{"compound": "monoclinic FeTi2O2(PO4)2", "space_group": "P2_1/c, monoclinic", "method": "r2SCAN+U", "volume [Å³ per atom]": 11.7}
{"compound": "orthorhombic calcium cobalt oxide (CaCo2O4)", "space_group": "Pmmn, orthorhombic", "method": "r2SCAN+U", "volume [Å³ per atom]": 10.7}
{"compound": "CsUVO6", "space_group": "P21/c", "method": "r2SCAN+rVV10", "volume [Å³ per atom]": 17.1, "experiment": "volume 17.35 Å³/atom (diffraction)"}
{"compound": "LuWO4", "space_group": "P2/c", "method": "HSE06", "volume [Å³ per atom]": 11.8}